First-principles data

- aluminum niobate (AlNbO4) [No. 30]: hybrid DFT (HSE06) theoretical direct gap Eg,dir 5.024 eV
- Li4NI [No. 166], on the lattice of Li4NBr: hybrid DFT (HSE06) theoretical direct gap Eg,dir 3.168 eV
- GeHf2C3 [No. 156]: hybrid DFT (HSE06) theoretical direct gap Eg,dir 1.396 eV
- Ga3Al2P2Sb3 [R3m], +1% biaxial strain in the (0001) plane: hybrid DFT (HSE06) theoretical direct gap Eg,dir 0.821 eV, E_strain 2.323 meV/atom, half-trace of the in-plane stress tensor (compression negative) 1.444 GPa
- HfZrTiS6 [No. 8]: r2SCAN+rVV10 theoretical direct gap Eg,dir 0.730 eV
- Be2SnGeAs4 [No. 82]: WC theoretical direct gap Eg,dir 0.830 eV
- Lu4N2O3 [C2/m]: hybrid DFT (HSE06) theoretical direct gap Eg,dir 3.285 eV
- magnesium selenide (MgSe) [No. 160]: DFT (LDA) theoretical direct gap Eg,dir 2.387 eV; vs lab value: MgSe (zinc blende, F-43m): band gap 4.05 eV (300 K)
- Ga2O3 [C2/m]: HLE16 theoretical direct gap Eg,dir 2.302 eV; vs lab value: Ga2O3 (β, C2/m): smallest direct gap 4.9 eV (ARPES)
- MgMoO4 [I41/amd]: hybrid DFT (HSE06) theoretical direct gap Eg,dir 5.197 eV; vs lab value: MgMoO4 (C2/m): band gap 4.97 eV (single crystal, optical absorption edge)
- NaBC [No. 187]: DFT (r2SCAN) theoretical direct gap Eg,dir 1.295 eV
- Ag2CaSrCl6 [No. 146]: DD-RSH-CAM theoretical direct gap Eg,dir 6.150 eV
- Sr2CaPbTe4 [No. 10]: optPBE-vdW theoretical direct gap Eg,dir 2.188 eV
- KMgBN2 [No. 119]: hybrid DFT (HSE06) theoretical direct gap Eg,dir 2.504 eV
- NaLuP2O6 [No. 146]: DFT (PBEsol) theoretical direct gap Eg,dir 1.310 eV
- KNaCu2Se2 [No. 164]: r2SCAN+D4 theoretical direct gap Eg,dir 0.512 eV
- Rb2LiBi [No. 63], -2% biaxial strain in the (001) plane: DSH theoretical direct gap Eg,dir 1.472 eV
- RbCu3SSe [No. 156], on the lattice of CsCu3SSe: hybrid DFT (HSE06) theoretical direct gap Eg,dir 2.942 eV
- YAgO2 [No. 12]: DFT (r2SCAN) theoretical direct gap Eg,dir 3.527 eV
- Ag2MgGeSe2Te2 [No. 5]: evGW0@r2SCAN theoretical direct gap Eg,dir 1.028 eV
- rutile hafnia, -1% biaxial strain in the (001) plane: hybrid DFT (HSE06) theoretical direct gap Eg,dir 5.699 eV; vs lab value: unstrained HfO2 (phase not stated): smallest direct gap 5.9 eV
- Sc2AlN3 [No. 12], on the lattice of Sc2GaN3: GW (G₀W₀@PBE) theoretical direct gap Eg,dir 2.377 eV
- silver tantalate (AgTaO3) [No. 12], +1.6% biaxial strain in the (010) plane: mBJ theoretical direct gap Eg,dir 2.818 eV
- SnPt3S8 [No. 12]: rVV10 theoretical direct gap Eg,dir 0.853 eV
- Al5As2Sb3 [No. 160], on the lattice of Ga5As2Sb3: AM05 theoretical direct gap Eg,dir 0.470 eV
- 3C-aluminum nitride, +4.5% uniaxial strain along [001], other dimensions held: DFT (r2SCAN) theoretical direct gap Eg,dir 4.410 eV; vs lab value: AlN (F-43m): smallest direct gap 5.93 eV (film, spectroscopic ellipsometry)
- Bi4SeTe5 [R-3m]: DD-r2SCANH theoretical direct gap Eg,dir 0.696 eV
- HfZrS3Se [No. 6], -1% uniaxial strain along [001]: HSE06+D3 theoretical direct gap Eg,dir 1.727 eV, E_strain 1.003 meV/atom, uniaxial stress (tension positive) -1.290 GPa
- berndtite (tin disulfide) [No. 164], -0.8% biaxial strain in the (10-10) plane: HSE06+D3 theoretical direct gap Eg,dir 2.834 eV, E_strain 0.836 meV/atom, half-trace of the in-plane stress tensor (compression negative) -0.642 GPa; vs lab value: unstrained SnS2 (CdI2 type, P-3m1): smallest direct gap 2.88 eV (single crystal, forbidden direct transitions, optical absorption)
- baddeleyite-type TiO2 [P21/c], +1.5% shear strain between [100] and [010]: DD-r2SCANH theoretical direct gap Eg,dir 4.057 eV; vs lab value: unstrained TiO2 (anatase, I41/amd): smallest direct gap 3.5 eV
- SiN2 [No. 205]: TASK theoretical direct gap Eg,dir 6.826 eV
- Y2CN2O2 [No. 164], +3% biaxial strain in the (0001) plane, other dimensions held: hybrid DFT (HSE06) theoretical direct gap Eg,dir 4.966 eV